First-principles data

TlP [Pm-3m] by PBEsol+SOC => formation energy from the elements 0.6 eV atom⁻¹
MnGe [P2₁3] by DFT (PBEsol) => N(E) within ~0.2 eV of EF 0.658 states/eV per atom, spin polarisation of the electronic states near the Fermi level 3.85 %, maximum local spin moment 1.992 Bohr magnetons [experiment: ordered moment = 1.81 μB (B20, for Mn, neutron powder diffraction)]
TiSSe, sheet, +2.4% uniaxial strain in its plane, at right angles to a shortest lattice vector by GFN1-xTB (tight binding) => strain energy Es 2.462 meV atom⁻¹, in-plane uniaxial stress (+ tensile, − compressive) 0.980 N/m
Hf₂Ta₃C₅ [R-3m] by SevenNet-l3i5 (machine-learned potential) => average volume per atom 12 Å³ per atom
vacancy-ordered double perovskite Cs₂HfI₆, +1% biaxial strain in the (110) plane by DFT (PBEsol) (remark: without LO-TO splitting) => maximum zone-center phonon frequency (no LO-TO splitting) 152 cm-1
Mg [Fm-3m] by r2SCAN meta-GGA => average volume per atom 23 Å³ per atom [experiment: Mg (P63/mmc): volume = 23.79 Å³/atom (diffraction)]
In₄PAs₂Sb [R3m], +1% biaxial strain in the (0001) plane by SevenNet-l3i5 (machine-learned potential) => average volume per atom 31 Å³ per atom
In₂GaAl₃P₆ [P-4m2], -3% biaxial strain in the (110) plane by r2SCAN meta-GGA (remark: doubtful) => average electron effective mass 0.35 m0
FeCo₄ [C2/m], +2% uniaxial strain along [100] by PET-OMat-S (machine-learned potential) => strain energy Es 3.726 meV atom⁻¹, stress along the uniaxial loading direction (positive for tension) 5.204 GPa
Mn2SSe [P-6m2], -2% uniaxial strain along [1-100] by SevenNet-l3i5 (machine-learned potential) (remark: doubtful: it relaxed to a cell whose proportions differ from the given one's by over 8%) => average volume per atom 18 Å³ per atom
NaBaZrBiO₆ [F-43m] by HSE03 => calculated Eg (direct) 2.805 eV
BiSbS₃ [C2], +3.6% biaxial strain in the (100) plane, other dimensions held by HSE06 hybrid DFT => calculated Eg 1.9 eV